When MgLa2CoCu (P4/mmm) is calculated with MACE-MPA-0 (machine-learned potential), the elastic constant C44 is 10.42 GPa, the Poisson's ratio (Hill average) is 0.337, the longitudinal speed of sound in a polycrystal is 3.276 km/s, the transverse speed of sound in a polycrystal is 1.624 km/s and the elastic Debye temperature is 182.1 K.
We ran PET-OMat-S (machine-learned potential) on Hf5 Rh4 Zr1 (P4/mmm, no. 123) and found that its elastic constant C44 is 55.44 GPa and its Poisson's ratio (Hill average) is 0.380.
When Ag3 Cd1 (Pm-3m, no. 221) is calculated with optPBE-vdW, the elastic constant C44 is 36.28 GPa, the Poisson's ratio (Hill average) is 0.365, the longitudinal speed of sound in a polycrystal is 3.401 km/s, the transverse speed of sound in a polycrystal is 1.568 km/s and the elastic Debye temperature is 197.7 K.
We ran PET-OMAD-S (machine-learned potential) on P2 Sc1 Ti1 (P4/mmm, no. 123) and found that its elastic constant C44 is 42.64 GPa, its Poisson's ratio (Hill average) is 0.255, its longitudinal speed of sound in a polycrystal is 7.224 km/s, its transverse speed of sound in a polycrystal is 4.143 km/s and its elastic Debye temperature is 540.5 K.
We ran PET-OMat-S (machine-learned potential) on La4 Se3 Sn1 (I4/mmm, no. 139) and found that its elastic constant C44 is 15.94 GPa, its Poisson's ratio (Hill average) is 0.289, its longitudinal speed of sound in a polycrystal is 4.002 km/s, its transverse speed of sound in a polycrystal is 2.181 km/s and its elastic Debye temperature is 232.2 K.
When Ba1 Sn2 Te3 (P-3m1, no. 164) (P3m1 site ordering, fraction of unlike pairs = 33%) is calculated with PET-OMAD-S (machine-learned potential), the elastic constant C44 is 36.38 GPa, the highest zone-centre vibration of the computed cell is 133.7 cm⁻¹, the energy relative to the P-3m1 order with 33% unlike pairs is -2.051 meV/atom, the Poisson's ratio (Hill average) is 0.269, the longitudinal speed of sound in a polycrystal is 3.254 km/s and the transverse speed of sound in a polycrystal is 1.829 km/s.
We ran GGA-PBEsol on Co1 Ni3 Se4 (P-43m, no. 215) and found that its elastic constant C44 is 17.77 GPa, its largest spin moment on one atom is 1.014 μB, its magnetocrystalline anisotropy (positive for an easy axis) is 0.000 meV/atom, its magnetocrystalline anisotropy per volume (positive for an easy axis) is 0.000 MJ/m³, its orbital moment of the most magnetic element is 0.037 μB and its Poisson's ratio (Hill average) is 0.319.
We ran PET-MAD-S 1.6 (machine-learned potential) on In1 K1 Mo2 O8 (P-3m1, no. 164) and found that its elastic constant C44 is 11.54 GPa, its Poisson's ratio (Hill average) is 0.309, its longitudinal speed of sound in a polycrystal is 4.026 km/s, its transverse speed of sound in a polycrystal is 2.115 km/s and its elastic Debye temperature is 269.7 K.
We ran Stillinger-Weber (force field) on S5 Te1 Zn6 (R3, no. 146) and found that its elastic constant C44 is 26.46 GPa, its Poisson's ratio (Hill average) is 0.330, its longitudinal speed of sound in a polycrystal is 5.171 km/s, its transverse speed of sound in a polycrystal is 2.605 km/s and its elastic Debye temperature is 313.4 K.
We ran PET-OMat-S (machine-learned potential) on Ba1 Cu2 Ir1 (R-3m, no. 166) (constrained to the BaNiCu2 lattice) and found that its elastic constant C44 is 8.84 GPa and its Poisson's ratio (Hill average) is 0.367.
When Ge4 S1 Se3 (P4/mmm, no. 123) is calculated with PET-OMAD-S (machine-learned potential), the elastic constant C44 is 15.29 GPa, the Poisson's ratio (Hill average) is 0.288, the longitudinal speed of sound in a polycrystal is 4.369 km/s, the transverse speed of sound in a polycrystal is 2.384 km/s and the elastic Debye temperature is 287.4 K.
When face-centered cubic platinum is calculated with vdW-DF-cx, the elastic constant C44 is 75.49 GPa, the Poisson's ratio (Hill average) is 0.395, the longitudinal speed of sound in a polycrystal is 4.152 km/s, the transverse speed of sound in a polycrystal is 1.727 km/s and the elastic Debye temperature is 234.9 K. When Pt (Fm-3m) is measured, the C44 is 77 GPa (fcc), the Poisson's ratio is 0.38 (fcc), the longitudinal speed of sound is 3.96 km/s (298 K), the transverse speed of sound is 1730 m/s (293 K) and the Debye temperature is 230 K (fcc).
When Ga1 Hf4 Ru5 (P4/mmm, no. 123) is calculated with MACE-MPA-0 (machine-learned potential), the elastic constant C44 is 83.69 GPa, the Poisson's ratio (Hill average) is 0.289, the longitudinal speed of sound in a polycrystal is 5.045 km/s, the transverse speed of sound in a polycrystal is 2.747 km/s and the elastic Debye temperature is 359.1 K.
When Cu2TeI6 (R-3) is calculated with PET-MAD-S 1.6+D3(BJ) (machine-learned potential), the elastic constant C44 is 5.92 GPa and the Poisson's ratio (Hill average) is 0.282.
We ran PET-OMAD-S (machine-learned potential) on H4 In4 K1 P4 Rb3 (R3m, no. 160) and found that its elastic constant C44 is 17.51 GPa, its Poisson's ratio (Hill average) is 0.245, its longitudinal speed of sound in a polycrystal is 3.778 km/s, its transverse speed of sound in a polycrystal is 2.195 km/s and its elastic Debye temperature is 251.7 K.
When As2 Ba1 Zn2 (P-3m1, no. 164) is calculated with BEEF-vdW, the elastic constant C44 is 19.80 GPa, the Poisson's ratio (Hill average) is 0.262, the longitudinal speed of sound in a polycrystal is 3.860 km/s, the transverse speed of sound in a polycrystal is 2.193 km/s and the elastic Debye temperature is 247.6 K.
When Ag3 C6 Li1 Na2 (R32, no. 155) is calculated with PET-OMat-S+D3(BJ) (machine-learned potential), the elastic constant C44 is 1.56 GPa and the Poisson's ratio (Hill average) is 0.305.
When Ga2 Ir2 La1 (P4/nmm, no. 129) is calculated with PET-OMat-S (machine-learned potential), the elastic constant C44 is 26.43 GPa, the Poisson's ratio (Hill average) is 0.389, the longitudinal speed of sound in a polycrystal is 3.885 km/s, the transverse speed of sound in a polycrystal is 1.659 km/s and the elastic Debye temperature is 208.1 K.
When Ge3 Pb4 Sn5 (P3m1, no. 156) is calculated with MACE-MPA-0 (machine-learned potential), the elastic constant C44 is 6.48 GPa, the Poisson's ratio (Hill average) is 0.405, the longitudinal speed of sound in a polycrystal is 2.627 km/s, the transverse speed of sound in a polycrystal is 1.052 km/s and the elastic Debye temperature is 109.2 K.
We ran PET-OMat-S (machine-learned potential) on Ga2 In2 P1 Sb3 (P-4m2, no. 115) and found that its elastic constant C44 is 32.71 GPa, its Poisson's ratio (Hill average) is 0.263, its Vickers hardness (empirical estimate) is 3.824 GPa, its longitudinal speed of sound in a polycrystal is 3.896 km/s, its transverse speed of sound in a polycrystal is 2.210 km/s and its elastic Debye temperature is 233.8 K.
When Mo1 Nb3 W4 (P4/mmm, no. 123) is calculated with PET-OMat-S (machine-learned potential), the elastic constant C44 is 64.67 GPa, the Poisson's ratio (Hill average) is 0.351, the longitudinal speed of sound in a polycrystal is 5.016 km/s, the transverse speed of sound in a polycrystal is 2.400 km/s and the elastic Debye temperature is 313.6 K.
We ran GGA-PBEsol on Bi2 Mg1 O6 (P-42_1m, no. 113) and found that its elastic constant C44 is 46.70 GPa and its Poisson's ratio (Hill average) is 0.315.
When SrPtSn2Ge (I4mm) (on the lattice of SrNiSn2Ge) is calculated with PET-OMat-S (machine-learned potential), the elastic constant C44 is 27.83 GPa, the Poisson's ratio (Hill average) is 0.380, the longitudinal speed of sound in a polycrystal is 3.689 km/s, the transverse speed of sound in a polycrystal is 1.620 km/s and the elastic Debye temperature is 191.0 K.
We ran MACE-MPA-0 (machine-learned potential) on In1 O1 Sc2 (R-3m, no. 166) and found that its elastic constant C44 is 49.48 GPa, its Poisson's ratio (Hill average) is 0.278, its longitudinal speed of sound in a polycrystal is 5.589 km/s, its transverse speed of sound in a polycrystal is 3.099 km/s and its elastic Debye temperature is 399.1 K.